Simulation summary

Within HSE06@PBE, wurtzite ZnO (space group P63mc) (at 8 GPa) is found to have a calculated direct gap E_g,dir of 2.691 eV. Experimentally, ZnO (P63mc) at ambient pressure has a band gap of 3.4 eV.

Within r2SCAN, rhombohedral dialuminum trisulfide (Al2S3) (space group R-3) is found to have a calculated direct gap E_g,dir of 2.890 eV. As measured, Al2S3 (α, P61) has a band gap of 4.1 eV (300 K).

Within PBE0@PBE, NaLiNb2O6 (space group R3) (at 4.5 GPa) is found to have a calculated direct gap E_g,dir of 5.872 eV.

Within HSE06, trigonal In2Ga2SSe3 (space group P3m1) (-3% [11-20] uniaxial strain, lateral dimensions fixed) is found to have a calculated direct gap E_g,dir of 1.482 eV.

Within r2SCAN, trigonal TiSi3C4 (space group P3m1) is found to have a calculated direct gap E_g,dir of 1.331 eV.

rhombohedral Sc3GaO6 (space group R3) was studied in PBE, where its calculated direct gap E_g,dir equals 4.363 eV.

Within HSE06@PBE, gallium monoarsenide (GaAs) is found to have a calculated direct gap E_g,dir of 0.866 eV. Experiment gives it a band gap of 1.43 eV (bulk).

Within GW (G0W0 from PBEsol), 2H-zinc monosulfide (+1.5% strain applied along the [0001] axis) is found to have a calculated direct gap E_g,dir of 3.292 eV. When unstrained ZnS (P63mc) is measured, the band gap is 3.87 eV.

CuAu-ordered Ga2PAs was studied in GW (G0W0 from PBE), where its calculated direct gap E_g,dir equals 1.914 eV. Experiment gives GaP0.5As0.5 (alloy, F-43m) a smallest direct gap of 2.04 eV (polycrystal, 1e+17 carriers per cm³, 300 K, electroreflectance).

cubic dilithium oxide (Li2O) (space group Fm-3m) was studied in PBE, where its calculated direct gap E_g,dir equals 5.235 eV.

triclinic Si11GeN16 (space group P1) (-1% strain applied along the [001] axis) was studied in GFN1-xTB (tight binding), where its calculated direct gap E_g,dir equals 4.244 eV.

barium monoferrite (BaFe2S4) ((001) biaxial strain, ε = +2.4%) was studied in AM05, where its calculated direct gap E_g,dir equals 0.706 eV.

chalcopyrite-type zinc tin antimonide (P = 1 GPa) was studied in r2SCANh, where its calculated direct gap E_g,dir equals 0.708 eV. In experiments on ZnSnSb2 (chalcopyrite, I-42d) at ambient pressure, the band gap is 0.4 eV (298 K).

Cs2CuAsBr6 (space group Fm-3m) was studied in PW91, where its calculated direct gap E_g,dir equals 1.149 eV.

Within GW (G0W0 from PBE), 1T-hafnium(IV) selenide (+2.4% [11-20]/[0001] shear strain) is found to have a calculated direct gap E_g,dir of 2.027 eV. In experiments on unstrained HfSe2 (1T, P-3m1), the smallest direct gap is 2.02 eV (reflectivity).

rhombohedral La4HfZr2O12 (space group R-3) was studied in PBE0@PBE, where its calculated direct gap E_g,dir equals 6.737 eV.